First-principles data

We ran GGA-PBEsol on the Fe₅Co₄Ge (100) surface in No. 12 (5.7 Å thick film) and found that its surface energy γ is 3.10 J/m².
When an atomically thin sheet of Bi₂Sb₂Ga₂Te₉ in No. 12 (layer count 1) is calculated with HISS (remark: doubtful: this k-mesh is coarse for a metal), the ionization potential is 5.31 eV.
When rhenium replacing molybdenum in fergusonite CaMoO₄ (site fraction 1/4) is calculated with HSE, the calculated maximum bandgap in the neighbourhood of the Fermi energy is 2.942 eV, the calculated gap between the highest occupied and lowest unoccupied levels is 2.016 eV, the total spin moment per cell is 1 μ_B and the largest on-site spin moment is 0.430 μ_B. In the lab, undoped CaMoO4 (I41/a) shows a band gap of 3.87 eV (powder, optical band gap).
When CoPd₂ in No. 71 is calculated with GGA-PBEsol, the volume is 13.4 Å^3/atom.
When the (100) surface of Mn2Fe5 in P-1 (8.7 Å film) is calculated with HSE, the calculated energy gap is 0.00 eV.
When Bi2Sb4S3Te6 in Cm is calculated with r2SCAN+D3(BJ), the hole eff. mass (directional harmonic avg.) is 0.366 mₑ.
When Ba3In4Ge2 in C2/m is calculated with PET-OMat-S (machine-learned potential), the G_Hill is 16.98 GPa, the Young's modulus (Voigt–Reuss–Hill average) is 42.65 GPa, the Voigt-Reuss-Hill Poisson ratio ν_VRH is 0.256, the polycrystalline P-wave velocity is 3.006 km s⁻¹, the S-wave velocity of the polycrystalline material is 1.721 km s⁻¹ and the Debye temperature derived from elastic moduli is 178.0 K.
We ran SG4 on CaBi in No. 194 (remark: doubtful: it includes the strain energy of another functional's geometry) and found that its formation energy from the elements is -0.75 eV per atom.
We ran GGA-PBEsol on gallium replacing arsenic in Hf₄IrAs in No. 124 (site fraction 1/4) and found that its N(E) within ~0.4 eV of EF is 0.907 states/eV per atom.
We ran mBEEF on a neutral sodium antisite on the palladium site in NaLuPd₆O₈ in No. 200 (32-site supercell, all Δμ = 0 relative to the elemental phases) (remark: doubtful: it includes the strain energy of another functional's geometry) and found that its formation energy E_f is -1.61 eV.
We ran r²SCAN on silicon replacing germanium in Ni₅Al₂Ge in No. 12 (site fraction 1/4) and found that its lattice parameter along the a axis is 5.242 Å, its lattice parameter b is 5.243 Å, its c is 7.108 Å, its avg. dopant–NN distance (12 neighbors) is 2.506 Å and its relative change in volume per atom is -0.692 %.
We ran r2SCAN+SOC on the TaSiP (100) surface in No. 129 (5.1 Å thick film) and found that its surface energy γ is 2.28 J/m².
When a neutral P-on-Mn antisite in BaMnP2O7 in P-1 (44-atom cell) is calculated with EV93, the total spin moment per cell is 16 μ_B and the largest on-site spin moment is 4.554 μ_B.
We ran GGA-PBEsol on the RuIr (110) surface in No. 141 (5.4 Å thick film) and found that its workfunction is 4.88 eV.
We ran PET-OMat-S (machine-learned potential) on the IrNiCuAl (110) surface in No. 216 (6.2 Å thick film) (remark: doubtful: the cell's symmetry or starting geometry may have kept it from a lower structure) and found that its surface energy γ is 1.88 J/m².
When lanthanum replacing titanium (6-fold site) in epsilon-TiO (site fraction 1/18) is calculated with GGA-PBEsol, the N(E) within ~0.4 eV of EF is 0.183 states/eV per atom.